Calculated properties

Q: What does AK13 give for In at the Ge position in Sn3GeSe4 (space group Pm, no. 6) (1 in 4)?
A: The calculated largest energy gap near the Fermi level is 1.081 eV and the calculated E_LUMO − E_HOMO is 0.000 eV.

Task: estimate the hybrid DFT (HSE06) result for Al at the Hg position (site 1 of 3) in Hg5Zn2Te7 (space group F222, no. 22) (1 in 10).
Answer: calculated largest energy gap near the Fermi level 0.328 eV and calculated E_LUMO − E_HOMO 0.000 eV

As measured, undoped BeS (F-43m) has a band gap of 5.5 eV.
Task: estimate the hybrid DFT (HSE06) result for Ru at the Be position in zinc-blende BeS (space group F-43m, no. 216) (1 in 27) (remark: doubtful).
Answer: calculated largest energy gap near the Fermi level 0.522 eV

Task: estimate the DD-RSH-CAM result for ScGaAl2N4 (space group Cmmm, no. 65).
Answer: calculated largest energy gap near the Fermi level 3.935 eV and calculated E_LUMO − E_HOMO 3.935 eV

Task: estimate the PBE0 result for AlBN2 (space group P3m1, no. 156).
Answer: calculated largest energy gap near the Fermi level 6.339 eV and calculated E_LUMO − E_HOMO 6.339 eV

In the lab, K2CdSnS4 (monoclinic) shows a band gap of 2.2 eV.
Task: estimate the r2SCAN50 result for K2CdSnS4 (space group C2, no. 5).
Answer: calculated largest energy gap near the Fermi level 5.651 eV and calculated E_LUMO − E_HOMO 5.651 eV

Q: What does TM give for S at the Te position (site 2 of 2) in InGa2TeSe2 (space group P3m1, no. 156) (1 in 8)?
A: The calculated largest energy gap near the Fermi level is 0.528 eV and the calculated E_LUMO − E_HOMO is 0.528 eV.

Q: What does HSE06+D3(BJ) give for In3SbTe6 (space group P21/m, no. 11)?
A: The calculated largest energy gap near the Fermi level is 0.379 eV and the calculated E_LUMO − E_HOMO is 0.379 eV.

Experiment gives SnS1.2Se0.8 (alloy, P-3m1) an optical gap of 1.71 eV (300 K, piezoreflectance).
Task: estimate the HSE06+D3(BJ) result for Sn5S6Se4 (space group Cm, no. 8).
Answer: calculated largest energy gap near the Fermi level 1.553 eV and calculated E_LUMO − E_HOMO 1.553 eV

Task: estimate the HSEsol result for Te at the S position (site 1 of 3) in a sheet of Pt2S3Se (5.56% Te).
Answer: calculated largest energy gap near the Fermi level 2.280 eV and calculated E_LUMO − E_HOMO 2.280 eV

Q: What does mTASK give for a neutral interstitial Li atom in FrKCl2 (space group R-3m, no. 166) (28-atom cell)?
A: The calculated largest energy gap near the Fermi level is 5.735 eV and the calculated E_LUMO − E_HOMO is 2.562 eV.

Task: estimate the MN15-L result for Cd5ZnS5Se (space group R3, no. 146).
Answer: calculated largest energy gap near the Fermi level 1.748 eV and calculated E_LUMO − E_HOMO 1.748 eV

Q: What does hybrid DFT (HSE06) give for Mg3CdZn4O8 (space group P3m1, no. 156)?
A: The calculated largest energy gap near the Fermi level is 2.133 eV and the calculated E_LUMO − E_HOMO is 2.133 eV.

Q: What does hybrid DFT (HSE06) give for Sn at the P position (site 2 of 6) in GaB2P3 (space group Cm, no. 8) (1 in 12)?
A: The calculated largest energy gap near the Fermi level is 0.351 eV and the calculated E_LUMO − E_HOMO is 0.000 eV.

Q: What does hybrid DFT (HSE06) give for FeSeO3F (space group P21/c, no. 14) (remark: not the ground state)?
A: The calculated largest energy gap near the Fermi level is 3.524 eV, the calculated E_LUMO − E_HOMO is 3.524 eV and the largest single-site spin moment (m_max) is 4.180 Bohr magnetons.

Task: estimate the hybrid DFT (HSE06) result for a neutral P vacancy (site 2 of 5) in In3Al3P5As (space group P1) (24-atom cell).
Answer: calculated largest energy gap near the Fermi level 0.629 eV and calculated E_LUMO − E_HOMO 0.000 eV

Q: What does B3LYP give for Sr3SSe2 (space group Immm)?
A: The calculated largest energy gap near the Fermi level is 3.639 eV and the calculated E_LUMO − E_HOMO is 3.639 eV.

Task: estimate the hybrid DFT (HSE06) result for neutral antisite In on the Ga sublattice (site 5 of 6) in InGa6Sb7 (space group Cm, no. 8) (42-atom cell).
Answer: calculated largest energy gap near the Fermi level 0.483 eV and calculated E_LUMO − E_HOMO 0.483 eV

In the lab, undoped BaSi2 (orthorhombic BaSi2 type, Pnma) shows a band gap of 1.3 eV (300 K, indirect).
Task: estimate the DD-r2SCANH result for F substituting for Si (site 2 of 3) in orthorhombic BaSi2 (space group Pnma) (1 in 16).
Answer: calculated largest energy gap near the Fermi level 0.814 eV, calculated E_LUMO − E_HOMO 0.814 eV, total spin moment per cell 1 Bohr magnetons and largest single-site spin moment (m_max) 0.156 Bohr magnetons

Task: estimate the hybrid DFT (HSE06) result for Cd5ZnS2Te4 (space group P3m1, no. 156).
Answer: calculated largest energy gap near the Fermi level 1.030 eV and calculated E_LUMO − E_HOMO 1.030 eV

Q: What does mBJ give for MgCd3Zn2O6 (space group R3)?
A: The calculated largest energy gap near the Fermi level is 2.119 eV and the calculated E_LUMO − E_HOMO is 2.119 eV.

Task: estimate the RS-DDH result for a neutral Sc vacancy in Sc2InGaN4 (space group Pmmm, no. 47) (32-atom cell) (remark: doubtful: the run may have ended in a false, metastable or unconverged electronic or spin state).
Answer: calculated largest energy gap near the Fermi level 0.826 eV, calculated E_LUMO − E_HOMO 0.000 eV, total spin moment per cell 0.500 Bohr magnetons and largest single-site spin moment (m_max) 0.154 Bohr magnetons

Task: estimate the r2SCAN+SOC result for a neutral S-on-Pd antisite in PdGeS (space group Pca21) (24-atom cell).
Answer: calculated largest energy gap near the Fermi level 0.274 eV and calculated E_LUMO − E_HOMO 0.274 eV

Q: What does hybrid DFT (HSE06) give for Si at the Bi position in KLi6BiO6 (space group R-3m, no. 166) (1 in 4)?
A: The calculated largest energy gap near the Fermi level is 2.817 eV, the calculated E_LUMO − E_HOMO is 0.825 eV, the total spin moment per cell is 1 Bohr magnetons and the largest single-site spin moment (m_max) is 0.144 Bohr magnetons.

Q: What does HISS give for a neutral Mg vacancy in MgIn2HfO6 (space group R3, no. 146) (40-atom cell)?
A: The calculated largest energy gap near the Fermi level is 3.277 eV, the calculated E_LUMO − E_HOMO is 0.273 eV, the total spin moment per cell is 2 Bohr magnetons and the largest single-site spin moment (m_max) is 0.436 Bohr magnetons.

Experimentally, undoped RbAuCl4 (layered ABX4 type, monoclinic, C2/c) has an optical gap of 2.37 eV (powder absorption spectroscopy).
Q: What does hybrid DFT (HSE06) give for Pt substituting for Au in RbAuCl4 (space group C2/c) (1 in 6)?
A: The calculated largest energy gap near the Fermi level is 1.488 eV, the calculated E_LUMO − E_HOMO is 1.488 eV, the total spin moment per cell is 1 Bohr magnetons and the largest single-site spin moment (m_max) is 0.548 Bohr magnetons.

Task: estimate the r2SCAN+D3(BJ)-ATM result for a neutral interstitial Kr atom in RbMgIrCl6 (space group P312, no. 149) (27-atom cell).
Answer: calculated largest energy gap near the Fermi level 2.521 eV and calculated E_LUMO − E_HOMO 2.521 eV

Q: What does B1WC give for CuZrI6 (space group C2, no. 5)?
A: The calculated largest energy gap near the Fermi level is 1.426 eV, the calculated E_LUMO − E_HOMO is 1.035 eV and the largest single-site spin moment (m_max) is 0.326 Bohr magnetons.

In the lab, Ta2O5 (phase not stated) shows a band gap of 4.0 eV (n-type).
Task: estimate the revPBE0 result for Ge at the Ta position in B-Ta2O5 (1 in 8) (remark: doubtful).
Answer: calculated largest energy gap near the Fermi level 3.088 eV

Experiment gives undoped Li2PtO3 (C2/m) a band gap of 2.3 eV (UV-visible reflectance).
Task: estimate the DFT (r2SCAN) result for Pb at the Li position (site 1 of 3) in Li2PtO3 (space group C2/m, no. 12) (1 in 12).
Answer: calculated largest energy gap near the Fermi level 1.633 eV and calculated E_LUMO − E_HOMO 0.000 eV

When undoped AlAs (zincblende, F-43m) is measured, the band gap is 2.15 eV (300 K, indirect, excitonic gap, photoluminescence).
Q: What does DFT (r2SCAN) give for a neutral Al vacancy in zinc-blende AlAs (space group F-43m, no. 216) (54-atom cell) (remark: doubtful: the moment doesn't fit the electron count, so bands are partly filled on this k-mesh)?
A: The calculated largest energy gap near the Fermi level is 1.285 eV and the calculated E_LUMO − E_HOMO is 0.000 eV.

Task: estimate the hybrid DFT (HSE06) result for Pb substituting for Sn in SnGe2As4 (space group P-42m) (1 in 4).
Answer: calculated largest energy gap near the Fermi level 0.309 eV and calculated E_LUMO − E_HOMO 0.309 eV